## Cu2VI5 [Cm]
r²SCAN results
remark: the magnetic order is undecided
largest atomic moment: 2.39 μB
magnetisation: 0.10 T
size of the spin polarisation at Fermi level: 61 %
lead of parallel spins over the best other order: 8 meV per magnetic atom

## TiGe6NbMoF24 [P1]
r²SCAN+U+rVV10 results
remark: the magnetic order is undecided
largest atomic moment: 1.75 μB
magnetisation: 0.07 T
lead of parallel spins over the best other order: 0.0 meV per magnetic atom

## AgV4S8 [Cm]
r²SCAN results
largest atomic moment: 1.41 μB
magnetisation: 0.23 T
size of the spin polarisation at Fermi level: 100 %

## ZnNi9O10 [P-1]
HSE results
largest atomic moment: 1.69 μB
magnetisation: 0.13 T
lead of parallel spins over the best other order: -94 meV per magnetic atom

## Ba2NiGe2 [Pbcm]
r²SCAN results
largest atomic moment: 0.28 μB
magnetisation: 0.00 T
size of the spin polarisation at Fermi level: 0.00 %
lead of parallel spins over the best other order: -7 meV per magnetic atom

## GdCu18In8Ga9O36 [P-3m1]
r²SCAN results
remark: the magnetic order is undecided
largest atomic moment: 6.82 μB
magnetisation: 0.09 T
lead of parallel spins over the best other order: 0.0 meV per magnetic atom

## Lu3MgCo7Ga [R3m]
r²SCAN results
largest atomic moment: 1.65 μB
magnetisation: 0.60 T
size of the spin polarisation at Fermi level: 24 %
lead of parallel spins over the best other order: 16.4 meV per magnetic atom

## UCo4B4 [P42/nmc]
r²SCAN results
remark: the magnetic order is undecided
largest atomic moment: 1.48 μB
magnetisation: 0.20 T
size of the spin polarisation at Fermi level: 40 %
lead of parallel spins over the best other order: -10 meV per magnetic atom

## Bi4FeGa3O12 [R3c]
r²SCAN+U results
remark: the magnetic order is undecided
largest atomic moment: 3.95 μB
magnetisation: 0.00 T
lead of parallel spins over the best other order: 0.0 meV per magnetic atom

## K2Ni2Ti2O7 [P-31m]
r²SCAN+U results
largest atomic moment: 1.71 μB
magnetisation: 0.00 T
lead of parallel spins over the best other order: -6 meV per magnetic atom

## Li6PuZr2N6 [P-31m]
r²SCAN results
largest atomic moment: 3.56 μB
magnetisation: 0.00 T
lead of parallel spins over the best other order: -7 meV per magnetic atom

## ReB2-type MnB2 [P63/mmc]
r²SCAN results
largest atomic moment: 0.60 μB
magnetisation: 0.00 T
size of the spin polarisation at Fermi level: 0.00 %
lead of parallel spins over the best other order: -11 meV per magnetic atom
expt.: MnB2 (AlB2 type, P6/mmm): saturation moment per atom = 0.0833 μB (bulk magnetic measurements); MnB2 (P6/mmm): ordered moment = 2.6 μB (powder, for Mn, neutron diffraction)

## Cu5ZnRuV6O23 [P21]
r²SCAN+U+rVV10 results
largest atomic moment: 1.05 μB
magnetisation: 0.20 T

## Co15IrPt56 [P-31m]
r²SCAN results
largest atomic moment: 2.32 μB
magnetisation: 0.54 T
size of the spin polarisation at Fermi level: 9 %
lead of parallel spins over the best other order: 9 meV per magnetic atom

## Cs8Mo3O12(AsO4) [P1]
r²SCAN+U results
remark: the magnetic order is undecided
largest atomic moment: 0.44 μB
magnetisation: 0.02 T
lead of parallel spins over the best other order: 0.0 meV per magnetic atom

## LiSr6La2V3O16 [P-1]
r²SCAN+U results
remark: the magnetic order is undecided
largest atomic moment: 0.74 μB
magnetisation: 0.00 T
lead of parallel spins over the best other order: 0.0 meV per magnetic atom

## CuP2O6 [P2/c]
HSE results
largest atomic moment: 0.79 μB
magnetisation: 0.00 T
lead of parallel spins over the best other order: -1 meV per magnetic atom

## CsRbAu [R3m]
r²SCAN+rVV10 results
remark: the magnetic order is undecided
largest atomic moment: 0.02 μB
magnetisation: 0.03 T
size of the spin polarisation at Fermi level: 13 %

## TaMnGa4Al2 [P-4m2]
r²SCAN results
largest atomic moment: 3.35 μB
magnetisation: 0.00 T
size of the spin polarisation at Fermi level: 0.00 %
lead of parallel spins over the best other order: -41 meV per magnetic atom

## La11Se [P4/nmm]
r²SCAN+rVV10 results
largest atomic moment: 0.42 μB
magnetisation: 0.00 T
size of the spin polarisation at Fermi level: 2 %
lead of parallel spins over the best other order: 84.5 meV per magnetic atom

## MnTiW4Se12 [P-6]
r²SCAN results
remark: the magnetic order is undecided
largest atomic moment: 2.65 μB
magnetisation: 0.03 T
size of the spin polarisation at Fermi level: 98 %
lead of parallel spins over the best other order: 0.0 meV per magnetic atom

## V5S8 [P2/m]
r²SCAN results
largest atomic moment: 1.82 μB
magnetisation: 0.43 T
size of the spin polarisation at Fermi level: 91 %
lead of parallel spins over the best other order: 7 meV per magnetic atom
expt.: V5S8 (C2/m): ordered moment = 1.5 μB (for V, neutron diffraction)

## PuGeO4 [I41/a]
r²SCAN+rVV10 results
remark: the magnetic order is undecided
largest atomic moment: 3.58 μB
magnetisation: 0.00 T

## full-Heusler Co2FeAl
r²SCAN results
largest atomic moment: 2.93 μB
magnetisation: 1.29 T
size of the spin polarisation at Fermi level: 64 %
expt.: saturation magnetisation = 1.23 T (bulk); CoFe0.5Al0.5 (Pm-3m): ordered moment = 2.68 μB (film, 10 nm, for Fe, 300 K, XMCD sum rules)

## K3MoF6 [Ia-3]
r²SCAN results
remark: the magnetic order is undecided
largest atomic moment: 1.74 μB
magnetisation: 0.19 T
lead of parallel spins over the best other order: 0.0 meV per magnetic atom

## NiPt3 [R-3m]
r²SCAN results
largest atomic moment: 1.10 μB
magnetisation: 0.00 T
size of the spin polarisation at Fermi level: 0.00 %
lead of parallel spins over the best other order: -10 meV per magnetic atom

## Fe4GaAl3 [Cmmm]
r²SCAN results
largest atomic moment: 2.51 μB
magnetisation: 0.00 T
size of the spin polarisation at Fermi level: 0.00 %

## ScNb4Se8 [P63/mmc]
r²SCAN+rVV10 results
remark: the magnetic order is undecided
largest atomic moment: 0.08 μB
magnetisation: 0.02 T
size of the spin polarisation at Fermi level: 20 %

## CoNi3Pt2 [P2/m]
r²SCAN results
largest atomic moment: 2.12 μB
magnetisation: 0.82 T
size of the spin polarisation at Fermi level: 59 %
lead of parallel spins over the best other order: 16 meV per magnetic atom

## K3PtO4 [C2/m]
r²SCAN results
largest atomic moment: 0.86 μB
magnetisation: 0.00 T
lead of parallel spins over the best other order: -8 meV per magnetic atom

## TbMnSi [P4/nmm]
r²SCAN results
remark: 4f moments left out
largest atomic moment: 3.60 μB
magnetisation: 0.00 T
size of the spin polarisation at Fermi level: 0.00 %
lead of parallel spins over the best other order: -177 meV per magnetic atom
expt.: ordered moment = 8.45 μB (for Tb, 2 K, neutron powder diffraction)

## Sc3Sb2 [P4/nmm]
r²SCAN results
remark: the magnetic order is undecided
largest atomic moment: 0.37 μB
magnetisation: 0.05 T
size of the spin polarisation at Fermi level: 28 %
lead of parallel spins over the best other order: 0.0 meV per magnetic atom